Calculated properties

[r2SCAN] tetragonal LuNi2B2C in I4/mmm, tetragonal: enthalpy of formation = -0.55 eV per atom
[optB86b-vdW] orthorhombic TlHgCl3 in Pnma, orthorhombic: volume = 27.4 Å3/atom
[RPBE] europium iron garnet (Eu3Fe5O12): m_spin(Eu) = 6.18 μ_B, m_spin(Fe) = 3.59 μ_B
[vdW-DF-cx] NaNO2 in Imm2: incompressibility = 24 GPa; vs observed: bulk modulus 21.9 GPa (single crystal, diamond-anvil single-crystal XRD)
[r2SCAN] orthorhombic Cs2HgSe2 in Pbam, orthorhombic: volume = 41.8 Å3/atom; vs observed: volume 39.83 Å³/atom (100 K, diffraction)
[SCAN] rhombohedral SbI3 in R-3, rhombohedral: unit-cell edge length a = 7.520 angstrom, lattice parameter c = 21.250 angstrom; vs observed: a = 7.466 Å (BiI3 type)
[optB88-vdW] KOH in P21/c: enthalpy of formation = -1.48 eV per atom; vs observed: KOH (α, P21/m): formation enthalpy -424.72 kJ/mol (298.15 K, solution calorimetry)
[r2SCAN] hP12-WB2 in P63/mmc, hexagonal: aggregate shear modulus = 239 GPa, tensile modulus (isotropic) = 580 GPa, Poisson's ratio of a randomly oriented polycrystal = 0.213, elastic stiffness coefficient c11 = 624 GPa, elastic stiffness coefficient c12 = 148 GPa, elastic stiffness coefficient c13 = 197 GPa
[MS2] tetragonal SrO2 in I4/mmm, tetragonal: unit-cell edge length a = 3.527 angstrom, lattice parameter c = 6.730 angstrom; vs observed: a = 5.03 Å (CaC2 type, larger face-centred tetragonal cell)
[BLYP] CrS in C2/c: enthalpy of formation = -0.52 eV per atom; vs observed: formation enthalpy -155.65 kJ/mol (monoclinic, 298 K)
[HSE06+D3] ZnTe (remark: of the electrons alone, at long wavelengths): refractive index = 2.71, optical birefringence = 0.000; vs observed: refractive index 2.684 (cubic, at 10000 nm)
[r2SCAN] orthorhombic YNiAl2 in Cmcm, orthorhombic: enthalpy of formation = -0.69 eV per atom